Computed values

A sheet of monoclinic InSe in C2/m (1 layer) was studied in PBE+D3, where its electron affinity (EA) equals 3.68 eV. Measurements on InSe (layered, R3m) find an electron affinity of 4.45 eV (few layers).
Within PBEsol, the (101) surface of tetragonal thallium indium diselenide (7.8 Å thin film) is found to have an electron affinity (EA) of 3.66 eV.
Within rev-vdW-DF2, the (100) surface of hafnium oxide in #137 (7.1 Å thin film) is found to have an electron affinity (EA) of 2.36 eV. In experiments on HfO2 (phase not stated), the electron affinity is 2.5 eV.
Within revTPSS, a 2D sheet of As4Se3S3 (remark: doubtful) is found to have an electron affinity (EA) of 3.61 eV.
Within PBEsol, the (010) surface of β-Ag2Te in P21/c (4.4 Å film) is found to have an electron affinity (EA) of 3.99 eV.
The (100) surface of CsCNS in Pnma (7.9 Å film) was studied in r2SCAN, where its electron affinity (EA) equals 0.91 eV.
Within HSE06@PBE, a sheet of WMoS2Se2 in Cm (2 layers) (remark: doubtful) is found to have an electron affinity (EA) of 3.21 eV.
The (11-20) surface of MgCdS2 (magnesium cadmium sulfide) in #156 (8.1 Å thin film) was studied in HSE06@PBE, where its electron affinity (EA) equals 3.41 eV.
Within LDA, the (11-20) surface of MgZnTe2 (magnesium zinc telluride) in #160 (6.6 Å thin film) is found to have an electron affinity (EA) of 3.77 eV.
The (11-20) surface of K4ZnPAs in #160 (8.5 Å thin film) was studied in PBEsol, where its electron affinity (EA) equals 2.55 eV.
Within PBE, the (110) surface of Ga2Al2PN3 in #42 (11.9 Å thin film) is found to have an electron affinity (EA) of 3.58 eV.
The (11-20) surface of lanthanum copper oxysulfide in #187 (8.0 Å thin film) was studied in SCAN, where its electron affinity (EA) equals 1.41 eV.
Within PBE+D3, the (100) surface of Mg2SnSiN4 in #82 (11.8 Å thin film) is found to have an electron affinity (EA) of 4.77 eV.
Within r²SCAN+rVV10, the (11-20) surface of CaFCl in #194 (5.9 Å thin film) is found to have an electron affinity (EA) of 1.23 eV.
The (110) surface of B1 aluminum nitride (4.3 Å thin film) was studied in r2SCAN, where its electron affinity (EA) equals 4.39 eV. As measured, AlN (wurtzite, P63mc) has an electron affinity of 1.9 eV (298 K).
A (110)-oriented film of TiSnS4 (titanium tin sulfide) (slab thickness of about 8 Å, surface indexed in the ordered cell) was studied in LDA, where its electron affinity (EA) equals 5.64 eV.
The (11-20) surface of B4 magnesium selenide (8.4 Å thin film) was studied in revTPSS, where its electron affinity (EA) equals 3.16 eV.
Within PBE0@PBE, the (11-20) surface of barium hafnium sulfide in #156 (8.9 Å thin film) is found to have an electron affinity (EA) of 1.77 eV.
A (10-10)-oriented film of zinc telluride (~7 Å thick, outermost Te replaced by S) was studied in PBEsol, where its electron affinity (EA) equals 4.09 eV.
The (11-20) surface of SrZn2AsSb in #156 (6.5 Å thin film) was studied in PBE, where its electron affinity (EA) equals 3.18 eV.
Within PBEsol, a (111)-oriented film of sodium sulfide (~11 Å thick, outermost Na replaced by Li) is found to have an electron affinity (EA) of 2.46 eV.
Within PBEsol, the (010) surface of silver selenide in #63 (3.9 Å thin film) is found to have an electron affinity (EA) of 3.81 eV.
The (010) surface of ZnSnPAs in #9 (8.2 Å thin film) was studied in HSE03, where its electron affinity (EA) equals 4.27 eV.
Within rev-vdW-DF2, a 2D sheet of MgPbO2 (magnesium lead oxide) in #99 (layer number N = 1) (remark: doubtful) is found to have an electron affinity (EA) of 2.42 eV.
Within r2SCAN, the (100) surface of thallium gallium telluride in #140 (4.2 Å thin film) is found to have an electron affinity (EA) of 4.32 eV.
The (11-20) surface of h-ScN in P63/mmc (5.5 Å film) was studied in PBEsol, where its electron affinity (EA) equals 2.17 eV.
Within PBE, the (11-20) surface of Ga2NP in P3m1 (5.3 Å film) is found to have an electron affinity (EA) of 4.43 eV.
The (010) surface of GaAl2P3 (gallium aluminum phosphide) in #44 (11.6 Å thin film) was studied in HSE06@PBE, where its electron affinity (EA) equals 4.08 eV.
A 2D sheet of GeSb2S2Te2 in #160 (layer number N = 1) was studied in HSE06 (remark: doubtful), where its electron affinity (EA) equals 5.17 eV.
The (100) surface of SnPbSeTe in #129 (4.4 Å thin film) was studied in PBEsol, where its electron affinity (EA) equals 3.59 eV.
Within PBEsol+D3(BJ), a 2D sheet of Sn2S3Se in #6 (layer number N = 1) (remark: doubtful) is found to have an electron affinity (EA) of 5.10 eV.
A sheet of Si3H (with Br for the outermost H) was studied in HSE06@PBE, where its electron affinity (EA) equals 4.14 eV.